Calculated properties

[r²SCAN] CsLiHgF6 (space group P312): E_f = -1.91 eV per atom
[mBEEF] tetragonal CaTiO3: cell volume per atom = 11.3 Å³ per atom; vs measured: volume = 11.76 Å³/atom (298 K, diffraction)
[HSE12s] FePd8Ni2 (space group C2/m) (remark: doubtful: the cells may be in different spin or electronic states, so their differences needn't come from the stated change): electronic density of states near the Fermi level (within about 0.4 eV) = 0.316 states/eV per atom, spin polarisation in the vicinity of the Fermi level = -37.32 %, highest spin magnetic moment among all atomic sites = 3.747 μ_B
[TM] HfGeSi2O8 (space group Cmm2), S atom occupying an O lattice site (next to 1 Ge, 1 Hf and 1 Si), 1/16 substitution (remark: doubtful: it includes the strain energy of another functional's geometry): substitutional energy = 4.64 eV
[r²SCAN+SOC] Au3In3Sn (space group R-3) (remark: doubtful: it includes the strain energy of another functional's geometry): E_f = -0.15 eV per atom
[r²SCAN] (001)-oriented La3Ag3In surface (space group P-1), 14.6 Å thick film: surface energy per unit area = 0.81 J/m^2
[r²SCAN+SOC] (110)-oriented Ta3Ru4Al surface (space group P4/mmm), 8.6 Å thick film: electronic density of states near the Fermi level (within about 0.2 eV) = 0.543 states/eV per atom
[r²SCAN] Nb4AlSiC2 (space group P-6m2), As substituting for Si, 1 in 4: electronic density of states near the Fermi level (within about 0.4 eV) = 0.343 states/eV per atom